First-principles data

SnGeSe$_{4}$ [I$\bar{4}$], +1.5% biaxial strain in the (001) plane by PET-OMat-S+D3(BJ) (machine-learned potential) (remark: doubtful: it relaxed to a cell whose proportions differ from the given one's by over 8%) => volume 28.2 Å3/atom
Ru$_{6}$LaLuSi$_{4}$ [P6/mmm], at 3 GPa by PBE => volume 16.2 Å3/atom
Al$_{8}$NiLa$_{2}$ [P4/mmm] by MACE-MPA-0 (machine-learned potential) => volume 20.0 Å3/atom
VBiO$_{4}$ [P4/nbm], -2% biaxial strain in the (001) plane by PBEsol => volume 12.2 Å3/atom [measured: unstrained VBiO4 (Pbcn): volume 13.51 Å³/atom (diffraction)]